Task: estimate the r2SCAN result for NaPd3H2 (I4/mmm).
Answer: formation energy -0.16 eV per atom

Task: estimate the r2SCAN+rVV10 result for KSeO2Cl (P21/m).
Answer: magnetic moment 0.00 μB per atom

Task: estimate the a learned potential, Reuss's bound at 300 K, on a structure that the potential relaxed and DFT didn't result for Pt2AlTaO8 (Imm2).
Answer: Reuss bulk modulus at 300 K by a learned potential 246.9 GPa

Task: estimate the r2SCAN result for Ni3In2Ge (P-6m2).
Answer: volume 15.9 Å³ per atom

Q: What does r2SCAN+rVV10 give for boracic acid (P-1)?
A: The magnetic moment is 0.00 μB per atom.

Task: estimate the r2SCAN, from the optical spectrum result for TaWSi4 (P4/mmm).
Answer: plasma energy of the free electrons 3.96 eV

Q: What does r2SCAN give for K2TlAsS3 (Cm)?
A: The calculated band gap is 2.32 eV.

Task: estimate the r2SCAN result for K8Li6Be6GeF30 (Pm-3).
Answer: electronic permittivity 1.69

Q: What does r2SCAN+rVV10 give for rubidium tin tribromide (Imma)?
A: The volume is 36.8 Å³ per atom.

Q: What does r2SCAN+rVV10 give for caesium lead iodide (P63/mmc)?
A: The volume is 47.0 Å³ per atom.
Experimentally, CsPbI3 (Pnma) has a volume of 47.46 Å³/atom (295 K, diffraction).

Task: estimate the r2SCAN, of the electrons alone, at long wavelengths result for lithium trifluoroberyllate (R3c).
Answer: birefringence 0.015 and refractive index 1.289
Experiment gives LiBeF3 (phase not stated) a refractive index of 1.35.

Task: estimate the DD-r2SCANH with spin-orbit coupling result for sodium aluminum molybdate (P-3m1).
Answer: excess of the least direct gap over the band gap by DD-r2SCANH 0.09 eV

Q: What does DD-RSH-CAM with spin-orbit coupling give for Tl2CdSnSe4 (I-42m)?
A: The calculated excess of the least direct gap over the band gap by DD-RSH-CAM is 0.00 eV.

Q: What does r2SCAN give for potassium cuprate(III) (Cmcm)?
A: The density is 2.83 g/cm³ and the energy above competing phases is 76 meV/atom.

Q: What does r2SCAN give for LiCu3S8 (P-4)?
A: The plasmonic quality −ε1/ε2 at 633 nm is 0.06, the reflectance at 633 nm is 33 %, the transmittance of daylight through a film 10 nm thick is 76 %, the contrast of the reflectance between polarisations at 633 nm is 32 points, the mean ε2 of the transitions between bands from 800 to 2500 nm is 15.9 and the mean absorption of a small sphere in water from 700 to 1350 nm is 8.3 μm² per μm³.

Q: What does HSE06 give for TlSbO3 (P-31c)?
A: The calculated least direct gap is 3.27 eV.

Q: What does r2SCAN give for calcium carbodiimide (R-3m)?
A: The electronic permittivity by r2SCAN is 3.18.

Task: estimate the HSE06 result for Lu(BF4)F2 (Pnma).
Answer: calculated band gap 9.78 eV

Q: What does r2SCAN give for BaNdO(BO3) (R32)?
A: The static dielectric constant is 23.2.

Q: What does PBEsol, from the optical spectrum give for Mg2AuAl3 (P63/mmc) (wavelength: 300, thickness: 10)?
A: The plasma energy of the free electrons is 5.13 eV.

Task: estimate the r2SCAN result for Rb2TaO3(OH) (P1).
Answer: calculated band gap 3.10 eV

Q: What does r2SCAN give for KNaSe3 (Cmc21)?
A: The density is 3.54 g/cm³ and the cohesive energy is 2.75 eV/atom.

Q: What does PBEsol give for LiAl3 (P63/mmc)?
A: The logarithmic mean energy of the phonons that couple is 24.4 meV, the London penetration depth without defects is 30 nm, the coherence length without defects is 751 nm, the spread of the superconducting gap over the Fermi surface is 23 % and the product of λ and the phonons' mean square energy is 371 meV².

Q: What does HSE06 give for CaMg2Bi2 (P63/mmc)?
A: The calculated band gap is 0.78 eV.